| Compound | Symmetry | Method | Result | experiment |
|---|---|---|---|---|
| TaReIr | P63/mmc | r²SCAN | calculated electronic band gap 0.00 eV | - |
| KMnVO<sub>4</sub> | No. 82 | r2SCAN+U | volume per atom 18.7 A^3/atom | KMnVO4 (P21/c): volume 14.10 Å³/atom (293 K, diffraction) |
| ZrPd<sub>2</sub>Zn | No. 194 | a learned potential, on a structure that the potential relaxed and DFT didn't | volume of the MLFF-optimized structure without DFT optimization 16.68 A^3/atom; formation energy from a machine-learning potential on its own relaxed structure without DFT relaxation -0.696 eV atom⁻¹; MLIP energy above competing phases (MLIP-relaxed structure, no DFT relaxation) 36 meV per atom | - |
| Li4Fe3CrO8 | C2/m | r2SCAN+U | maximum magnetic moment on an individual atom 3.99 μ_B; magnetic polarization J 0.00 T; energy advantage of parallel spin alignment over the best alternative arrangement -35 meV per magnetic atom | - |
| NaLi<sub>2</sub>VO<sub>4</sub> | No. 7 | r²SCAN | volume per atom 11.8 A^3/atom | - |
| Na<sub>2</sub>PtP | No. 63 | r²SCAN | crystallographic density D<sub>x</sub> 5.62 g cm⁻³; atomization energy per atom 3.41 eV atom⁻¹; density of states at the Fermi level 0.60 per eV per atom | - |
| GaCr<sub>2</sub>Se<sub>4</sub> | No. 227 | GGA-PBE | maximum magnetic moment on an individual atom 2.95 μ_B; magnetic polarization J 0.47 T; unsigned degree of spin polarisation at E<sub>F</sub> 3 %; energy advantage of parallel spin alignment over the best alternative arrangement 33 meV per magnetic atom | - |
| GdIn<sub>3</sub>O<sub>6</sub> | No. 164 | r²SCAN | net magnetization 0.00 μB per atom | - |
| BaCuInSeS<sub>2</sub> | No. 63 | HSE | calculated electronic band gap 1.13 eV | - |
| Li2Al3O5 | P-3m1 | HSE | calculated electronic band gap 0.00 eV | - |
| Hf4O5N2 | Cm | HSE | volume per atom 14.0 A^3/atom | - |
| CaMn<sub>2</sub>O<sub>4</sub> | No. 40 | r2SCAN+U+rVV10 | crystallographic density D<sub>x</sub> 4.75 g cm⁻³; signed distance to the hull of all other phases (positive above) 27 meV per atom | CaMn2O4 (marokite, Pbcm): density 4.63 g/cm³ (calculated from X-ray cell) |